First-principles data

| formula | space group | method | result | observed |
|---|---|---|---|---|
| CsCl-type ThBi | - | r2SCAN, from the optical spectrum | intraband plasma frequency 3.28 eV | - |
| InTiNbN4 (indium titanium niobium nitride) | Cmc21 | r2SCAN, of the electrons alone, at long wavelengths | refractive index n 3.699; birefringence magnitude 0.536 | - |
| YbBC | P-6m2 | r2SCAN+rVV10 | formation energy -0.4 eV/atom | - |
| As2O | Pmn21 | rev-vdW-DF2 | cell volume per atom 18 Å3/atom | - |
| K2SiO3 | Cmcm | hybrid DFT (HSE06) | theoretical VBM–CBM gap 5.6 eV | - |
| MoTc3AlB4 | Pmm2 | time-dependent LDA | position of the main maximum of −Im(1/ε) in TD-DFT 26.1 eV | - |
| In2MoS2 (indium molybdenum sulfide) | P-3m1 | r2SCAN+rVV10 | crystal density 6.12 g cm⁻³; energy above the convex hull of competing phases 20 meV per atom; energy of cohesion 4.07 eV/atom; DOS(EF) 0.21 per eV per atom | - |
| BiS2 | C2/m | hybrid DFT (HSE06) | theoretical VBM–CBM gap 1.7 eV | optical gap 1.1 eV (at an unstated temperature, by UV-Vis-NIR spectroscopy) |